In experiments on KCNS (Pbcm), the volume is 20.93 Å³/atom (diffraction).
Q: What does DFT-r2SCAN give for KCNS (Pbcm, #57)?
A: The V/N is 20.9 Å³/atom.